SG4 gives In₂MgO₆Sn (P6̄m2) a volume of 12.7 Å³ per atom.
SG4 gives In₃Ni₂ (P3̄m1) (under uniaxial strain of +1.2% in the [0001] direction) a volume of 17.5 Å³ per atom. In the lab, unstrained In3Ni2 (P-3m1) shows a volume of 17.65 Å³/atom (diffraction).
r2SCAN meta-GGA predicts that Mn2Ir3Ge (P63/mmc) (remark: not the ground state) has a volume of 15.5 Å³ per atom.
DFT (PBEsol) predicts that Cu₃Mo (Pm3̄n) has a volume of 13.1 Å³ per atom.
optB88-vdW predicts that Au₂InSb (P4/mmm) has a volume of 24.0 Å³ per atom.
MACE-MPA-0 (machine-learned potential) predicts that CoGaGe (Pnma) (-1.5% equibiaxial strain in (001)) has a volume of 14.5 Å³ per atom.
DFT (PBEsol) gives Ba₃O₉Rh₂Sr (P3̄m1) (under 1.5 GPa pressure) a volume of 15.0 Å³ per atom.
r2SCAN meta-GGA predicts that Ca2Co2CuO5 (Amm2) has a volume of 11.8 Å³ per atom.
r2SCAN meta-GGA gives BaBiCuS₃ (P2₁/m) (under uniaxial strain of +0.75% in the [010] direction) a volume of 25.4 Å³ per atom.
DFT-LDA predicts that C₃F₆ (P1̄) (under 1 GPa pressure) has a volume of 10.6 Å³ per atom.
r2SCAN meta-GGA predicts that Co2NiGa3 (P4/mmm) (-1% biaxial strain in the (001) plane) has a volume of 11.6 Å³ per atom.
r2SCAN+D4 predicts that CuInO₄Sb (Imma) has a volume of 13.4 Å³ per atom.
rVV10 predicts that BrIrSe (Pmmn) (under 2 GPa pressure) has a volume of 22.9 Å³ per atom.
TM gives Au₃Pt₅ (R3̄m) a volume of 15.7 Å³ per atom.
DFT-LDA predicts that zinc diarsenide (Pa3̄) has a volume of 18.6 Å³ per atom. When ZnAs2 (P21/c) is measured, the volume is 23.29 Å³/atom (diffraction).
HSE06+D3 gives silver cyanide (R3m) (-0.5% equibiaxial strain in (112̄0)) a volume of 20.1 Å³ per atom.
PET-OMAD-S+D3(BJ) (machine-learned potential) predicts that fcc Ar (Fm-3m) has a volume of 38.6 Å³ per atom.
DFT (PBEsol) gives Br₃Cl₂GeIRb₂ (Cm) (Cm ordering, 50% unlike pairs) a volume of 31.9 Å³ per atom.
DFT (PBEsol) predicts that AuBiTe (C2/c) (remark: doubtful: it relaxed to a cell whose proportions differ from the given one's by over 8%) has a volume of 27.1 Å³ per atom.
MACE-MPA-0 (machine-learned potential) predicts that high-temperature cubic Ni₃Sn (under 8 GPa pressure) has a volume of 12.5 Å³ per atom. Experimentally, Ni3Sn (Fm-3m) at ambient pressure has a volume of 13.37 Å³/atom (diffraction).
HSE06 hybrid DFT predicts that AlBiHRb (P3m1) has a volume of 28.3 Å³ per atom.
r2SCAN meta-GGA gives Cd2SeTe (P3m1) (+3% biaxial strain in the (11-20) plane) a volume of 33.0 Å³ per atom.
optB88-vdW gives hexagonal tungsten mononitride (P6̄m2) a volume of 10.3 Å³ per atom. In the lab, it shows a volume of 10.23 Å³/atom (diffraction).
DFT (PBEsol) predicts that Ta3PdAu2 (P4/mmm) has a volume of 16.5 Å³ per atom.